Hg2SO4 in P2/c by rev-vdW-DF2 -> volume 17.0 Å³ per atom [expt.: volume = 16.59 Å³/atom (295 K, diffraction)]
NbMoB in Cmcm by BEEF-vdW (remark: doubtful: it includes the strain energy of another functional's geometry) -> energy of formation -0.53 eV per atom
Ti2TaV3C4 in P-3m1, at 12 GPa by r²SCAN+rVV10 -> density of states within about 0.2 eV of the Fermi level 0.427 states/eV per atom, spin polarisation near the Fermi level 12.73 %, largest spin moment on one atom 0.735 μB
Bi5As4Te in Immm by SCAN -> density of states within about 0.2 eV of the Fermi level 0.356 states/eV per atom
SrGa2 in P6/mmm by r²SCAN (remark: without LO-TO splitting) -> top optical phonon 220 cm⁻¹
Ta9Cu in Cmmm, at 3 GPa by r²SCAN -> longest distance from Ta to its first shell of neighbours 3.336 Å, change in volume -1.490 %
dihafnium silicide in I4/mcm by OFR2 -> volume 18.2 Å³ per atom
PtCu5Co4 in P3m1 by PBEsol -> density 10.78 g/cm³, mean distance to the nearest neighbour 2.483 Å, lattice constant a 2.545 Å, lattice constant c 20.55 Å, mean distance from the Co site to its 12 nearest neighbours 2.503 Å
rock-salt hafnium carbide in Fm-3m by BLYP (remark: without LO-TO splitting) -> top optical phonon 390 cm⁻¹
BeHgPbSe4 in Ama2 by MACE-MPA-0 (machine-learned potential) -> bulk modulus 24 GPa
NiSe in Cmcm by SCAN -> calculated band gap 0.00 eV
Cu2CdSnSeS3 in P1 by SevenNet-l3i5 (machine-learned potential) -> energy of formation -0.41 eV per atom
tetragonal SiS2 in I-42d, +3.6% shear strain between [110] and [001] by PBEsol -> energy relative to the unstrained cell 2.829 meV/atom, shear stress 1.162 GPa
Zn2SSe in Cm by PBEsol -> lowest optical phonon at the zone centre (negative if imaginary) 56.63 cm⁻¹, mean electronic relative permittivity 6.608, long-wavelength refractive index (mean over directions) 2.571
cubic antiperovskite Sr3SiO in Pm-3m by MACE-MPA-0 (machine-learned potential) -> shear modulus (Hill average) 35.58 GPa, Young's modulus (Hill average) 84.50 GPa, elastic constant C11 90.24 GPa, elastic constant C12 22.48 GPa, elastic constant C44 36.76 GPa, Poisson's ratio (Hill average) 0.188
V2WSiGe5 in P1, -2.4% uniaxial strain along [010] by PET-MAD-S 1.6 (machine-learned potential) -> volume 14.0 Å³ per atom
Sc2Ge2Se7 in C2/m by PBEsol -> density of states within about 0.4 eV of the Fermi level 0.223 states/eV per atom
Sn2SiGeO8 in I-4m2 by PBEsol -> lowest optical phonon at the zone centre (negative if imaginary) 103.8 cm⁻¹, mean electronic relative permittivity 4.219, long-wavelength refractive index (mean over directions) 2.054
FeIr4Mg3 in P4/mmm by LDA -> volume 13.8 Å³ per atom
Rb2MoOCl5 in I4mm by LAK (remark: doubtful: it includes the strain energy of another functional's geometry) -> energy of formation -1.93 eV per atom
α-ferric oxide by r²SCAN -> volume 10.3 Å³ per atom [expt.: volume = 10.04 Å³/atom (diffraction)]
VCr in Imma by r²SCAN+SOC -> calculated band gap 0.00 eV
CH7N7O4 in Pc, +3.6% biaxial strain in the (001) plane, other dimensions held by r²SCAN+D3(BJ) -> mean distance to the nearest neighbour 1.117 Å, shortest distance from H to its first shell of neighbours 1.007 Å, longest distance from H to its first shell of neighbours 1.017 Å
tetrataenite (FeNi), -1.2% uniaxial strain along [001] by EAM (force field) -> volume 10.3 Å³ per atom [expt.: unstrained FeNi (P4/mmm): volume = 11.49 Å³/atom (diffraction)]